DFT results

tetragonal Ba2AlTaO6 (barium aluminum tantalate) (space group P4/mmm) | SevenNet-l3i5+D3(BJ) (machine-learned potential) (remark: without LO-TO splitting) | highest zone-center phonon 687 cm-1
monoclinic Ni2InSb (space group P2_1) | PET-OMat-S (machine-learned potential) (remark: doubtful: it relaxed to a cell whose proportions differ from the given one's by over 8%; without LO-TO splitting) | highest zone-center phonon 215 cm-1
orthorhombic ordered Ge0.5Si0.5O2 (space group Cmmm) | r2SCAN (remark: without LO-TO splitting) | highest zone-center phonon 906 cm-1
tetragonal MgCuBiBr (space group P4/mmm) | LDA (remark: without LO-TO splitting) | highest zone-center phonon 231 cm-1
BaCaZr2O6 (space group P4/mmm), on the lattice of BaSrZr2O6 | PBEsol (remark: without LO-TO splitting) | highest zone-center phonon 774 cm-1
orthorhombic Ti2GeO6 (space group C222) | PBEsol (remark: without LO-TO splitting) | highest zone-center phonon 994 cm-1
monoclinic BaMgCd4Sb4 (space group P2/m) | PBE (remark: without LO-TO splitting) | highest zone-center phonon 155 cm-1
theta-tantalum nitride (space group P-6m2) | PBEsol (remark: without LO-TO splitting) | highest zone-center phonon 554 cm-1
MgZn3S2Se2 (space group P3m1) | r2SCAN (remark: without LO-TO splitting) | highest zone-center phonon 368 cm-1
B2 TaRu (space group Pm-3m) | PET-MAD-S 1.6 (machine-learned potential) (remark: without LO-TO splitting) | highest zone-center phonon 168 cm-1
orthorhombic ordered Zr0.25Ti0.75Si (space group Pmm2) | MACE-MPA-0 (machine-learned potential) (remark: without LO-TO splitting) | highest zone-center phonon 368 cm-1
VAl (space group P-6m2), +4.5% biaxial strain in the (0001) plane, other dimensions held | PBEsol (remark: without LO-TO splitting) | highest zone-center phonon 342 cm-1
hexagonal ordered W0.5Mo0.5S2 (space group P-6m2) | PET-OMAD-S+D3(BJ) (machine-learned potential) (remark: without LO-TO splitting) | highest zone-center phonon 469 cm-1
RuSe2 (space group Pa-3) | AM05 (remark: without LO-TO splitting) | highest zone-center phonon 284 cm-1
La2PbHfO6 (space group R-3) | PBE+U (remark: without LO-TO splitting) | highest zone-center phonon 628 cm-1
trigonal TaWN (space group P3m1) | PET-OMAD-S (machine-learned potential) (remark: without LO-TO splitting) | highest zone-center phonon 561 cm-1
tetragonal PbTiO2Se (space group P4/mmm), on the lattice of PbTiO2S | MACE-MPA-0+D3(BJ) (machine-learned potential) (remark: without LO-TO splitting) | highest zone-center phonon 365 cm-1
cubic NbAg3 (space group Pm-3m) | MACE-MPA-0 (machine-learned potential) (remark: without LO-TO splitting) | highest zone-center phonon 146 cm-1
monoclinic ZrHf5N6 (space group C2/m) | SevenNet-0 (machine-learned potential) (remark: without LO-TO splitting) | highest zone-center phonon 478 cm-1
rock-salt lithium bromide, +3.6% shear strain between [001] and [110] | PBE (remark: without LO-TO splitting) | highest zone-center phonon 143 cm-1 [experimental value: LiBr (Fm-3m): highest zone-centre phonon = 170 cm⁻¹ (film, far-infrared transmission)]
cubic BaSrNb2O6 (space group Fm-3m) | MACE-MPA-0 (machine-learned potential) (remark: without LO-TO splitting) | highest zone-center phonon 657 cm-1
SnBi2Te4, sheet | PET-OMat-S (machine-learned potential) (remark: without LO-TO splitting) | highest zone-center phonon 137 cm-1
BiGa2N3 (space group Imm2) | PBE+D3 (remark: without LO-TO splitting) | highest zone-center phonon 650 cm-1
WSe3 (space group Pm-3m) | r2SCAN (remark: without LO-TO splitting) | highest zone-center phonon 229 cm-1
orthorhombic LaAu (space group Cmcm), +0.5% biaxial strain in the (001) plane | PBEsol (remark: without LO-TO splitting) | highest zone-center phonon 122 cm-1
tetragonal AgCo2Ni (space group I4/mmm) | EAM (force field) (remark: without LO-TO splitting) | highest zone-center phonon 259 cm-1
La2CoSnO6 (space group Fm-3m) | CHGNet 0.3.0 (machine-learned potential) (remark: without LO-TO splitting) | highest zone-center phonon 842 cm-1
tetragonal ordered Sn0.25Si0.75 (space group P-4m2), on the lattice of GeSi3 | LDA (remark: without LO-TO splitting) | highest zone-center phonon 537 cm-1
trigonal Ga2AlAs3 (space group P3m1), +3% biaxial strain in the (0001) plane, other dimensions held | PBEsol (remark: without LO-TO splitting) | highest zone-center phonon 346 cm-1
cubic MnRh2Sn (space group Fm-3m), on the lattice of MnRh2Ge | PBEsol (remark: without LO-TO splitting) | highest zone-center phonon 266 cm-1
fluorite-type CoSi2 (space group Fm-3m), at 6 GPa | GFN1-xTB (tight binding) (remark: without LO-TO splitting) | highest zone-center phonon 366 cm-1
orthorhombic CoNiCu2 (space group Cmmm) | EAM (force field) (remark: without LO-TO splitting) | highest zone-center phonon 306 cm-1